Benchmark for B2H6 (P21/c)

### Volume
| source | value | notes |
|---|---|---|
| r2SCAN+D4 | 8.99 Å³/atom | calculated |
| r2SCAN+rVV10 | 8.73 Å³/atom | calculated |
| experiment | 9.92 Å³/atom | diffraction |